## A15 Nb3Ir
PBEsol results
lattice constant a: 5.107 Å
density: 11.74 g/cm³
mean distance to the nearest neighbour: 2.629 Å
mean distance from Ir to its 12 nearest neighbours: 2.855 Å
lab value: a = 5.139 Å (A15), density 11.52 g/cm³

## silver zinc lead sulfide Ag2ZnPbS4 (space group I-4, #82), -1% equibiaxial strain in (001)
r2SCAN results
lattice constant a: 5.780 Å
lattice constant c: 11.30 Å
density: 5.423 g/cm³
mean distance to the nearest neighbour: 2.411 Å
shortest distance from Ag to its first shell of neighbours: 2.536 Å
longest distance from Ag to its first shell of neighbours: 2.538 Å

## Sr2Au2ZnSi5 (space group Amm2), +0.5% uniaxial strain along [100]
r2SCAN results
lattice constant a: 6.306 Å
lattice constant b: 6.189 Å
lattice constant c: 10.13 Å
density: 6.512 g/cm³
mean distance to the nearest neighbour: 2.677 Å
shortest distance from Zn to its first shell of neighbours: 2.594 Å

## CdI2-type vanadium diiodide
r²SCAN+D3(BJ) results
lattice constant a: 4.084 Å
lattice constant c: 6.707 Å
density: 5.223 g/cm³
mean distance to the nearest neighbour: 2.846 Å
mean distance from I to its 3 nearest neighbours: 2.846 Å
lab value: a = 4.058, c = 6.753 Å (CdI2 type), density 5 g/cm³ (CdI2 type, 293 K, pyknometry)

## ε-indium monoselenide (space group P-6m2, #187), ε_[0001] = -2%, uniaxial
HSE06+D3 results
lattice constant a: 4.037 Å
lattice constant c: 16.78 Å
density: 5.436 g/cm³
mean distance to the nearest neighbour: 2.639 Å
shortest distance from Se to its first shell of neighbours: 2.639 Å
longest distance from Se to its first shell of neighbours: 2.640 Å
lab value: unstrained InSe (P-6m2): a = 4.005, c = 16.64 Å (X-ray diffraction); unstrained InSe (phase not stated): density 5.55 g/cm³

## 3R-tungsten disulfide, ε_[1-100] = -0.8%, uniaxial
HSE06+D3 results
lattice constant a: 3.127 Å
lattice constant c: 18.95 Å
density: 7.658 g/cm³
mean distance to the nearest neighbour: 2.385 Å
shortest distance from S to its first shell of neighbours: 2.385 Å
longest distance from S to its first shell of neighbours: 2.391 Å
lab value: unstrained WS2 (3R, R3m): a = 3.158, c = 18.49 Å, density 7.73 g/cm³

## hafnium tin oxide HfSnO4 (space group Cmmm, #65), -0.5% equibiaxial strain in (001)
r2SCAN results
lattice constant a: 6.735 Å
lattice constant b: 6.785 Å
lattice constant c: 3.208 Å
density: 8.182 g/cm³
mean distance to the nearest neighbour: 2.064 Å
shortest distance from O to its first shell of neighbours: 2.057 Å

## SnGe4Si (space group Cm, #8)
r2SCAN results
lattice constant a: 13.55 Å
lattice constant b: 4.081 Å
lattice constant c: 5.793 Å
density: 5.010 g/cm³
mean distance to the nearest neighbour: 2.463 Å
mean distance from Ge to its 4 nearest neighbours: 2.488 Å

## ScRh3C (space group Pm-3m)
r2SCAN results
lattice constant a: 4.074 Å
density: 8.978 g/cm³
mean distance to the nearest neighbour: 2.206 Å
lab value: a = 4.017 Å (filled Cu3Au type, slightly carbon-deficient ScRh3C1-x, in equilibrium with Rh and C)

## Pt2P3N (space group P2_1, #4), ε_[010] = -1.5%, uniaxial
r2SCAN results
lattice constant a: 5.544 Å
lattice constant b: 5.454 Å
lattice constant c: 5.587 Å
density: 9.773 g/cm³
mean distance to the nearest neighbour: 2.036 Å
shortest distance from Pt to its first shell of neighbours: 2.307 Å

## Ga2AlInAs3Sb (space group Cm), +1% biaxial strain in the (100) plane
r2SCAN results
lattice constant a: 8.333 Å
lattice constant b: 8.428 Å
lattice constant c: 7.270 Å
density: 5.013 g/cm³
mean distance to the nearest neighbour: 2.519 Å
shortest distance from Al to its first shell of neighbours: 2.476 Å

## Cs2PoI6 (space group I4/m, #87), +1.5% equibiaxial strain in (001)
r2SCAN results
lattice constant a: 8.600 Å
lattice constant c: 11.84 Å
density: 4.690 g/cm³
mean distance to the nearest neighbour: 3.285 Å
shortest distance from Po to its first shell of neighbours: 3.008 Å
longest distance from Po to its first shell of neighbours: 3.015 Å